Computed values

Calculations on hcp Mg in P63/mmc with PBEsol yield a lowest optical phonon frequency at Γ (imaginary shown as negative) of 126.7 cm-1.

Calculations on Sn3Ge7Si2 in Cm (+2% biaxial strain in the (010) plane) with PET-OMat-S (machine-learned potential) yield a strain energy of 6.884 meV atom⁻¹ and an average in-plane normal stress (+ tensile, − compressive) of 2.060 GPa.

Calculations on Fe₈Ru in I4/mmm with PBEsol (remark: doubtful) yield a DOS within ~0.2 eV of EF of 1.422 states/eV per atom, a spin polarization P close to the Fermi level of -2.48 % and a maximum site-projected spin moment of 1.388 μ_B.

With r2SCAN, we obtain for Al₂Cu₂AgRh₃ in Pmmm a bulk modulus B0 of 187 GPa.

With MVS, we obtain for CrPd5Te in P4/mmm (at 16 GPa) a computed band gap of 0.00 eV.

With HISS, we obtain for Xe in Im3̄m (under an applied pressure of 1 GPa) a computed direct band gap of 7.900 eV and a median energy of optical excitations of 11.46 eV. Measurements on Xe (solid, Fm-3m) at ambient pressure find a band gap of 9.27 eV.

With BKS (force field), we obtain for moganite (SiO₂) in C2/c ([100] axis strained uniaxially by +3%) a cell volume per atom of 12.3 Å³ per atom. Experimentally, unstrained SiO2 (C2/c) has a volume of 12.67 Å³/atom (298 K, diffraction).

Calculations on Ga₃Co₄Cr in P4/mmm with PBEsol yield a polycrystalline shear wave velocity of 2.891 km s⁻¹ and a Debye temperature from elastic wave velocities of 429.5 K.

With PET-OMat-S (machine-learned potential), we obtain for Cu₂IrCoHf₂Sc₂ in P4̄m2 a cell volume per atom of 16.7 Å³ per atom.

With GFN1-xTB (tight binding), we obtain for Al₃Ga₄As₇ in R3 a cell volume per atom of 23.0 Å³ per atom.

With PBEsol, we obtain for Pd₂Nb in Immm (-1.2% (001) biaxial strain) a cell volume per atom of 15.0 Å³ per atom.

Calculations on Ga₃Co₄V in Cmcm with PBEsol yield a cell volume per atom of 11.5 Å³ per atom.

Calculations on CsRb3P2F10 in Pmm2 with HSE06 yield a bulk modulus B0 of 17 GPa.

Calculations on PtCo₇ in Fm3̄m (+1% (001) biaxial strain) with r2SCAN yield a net magnetic moment μ of 1.71 μB per atom.

With r2SCAN+rVV10, we obtain for VMnSe₃ in P2₁/m a maximum site-projected spin moment of 3.795 μ_B.

With PBEsol, we obtain for Ta₄BaC₆ in P4/mmm (keeping the BaTa₄O₆ lattice) a DOS within ~0.4 eV of EF of 0.541 states/eV per atom.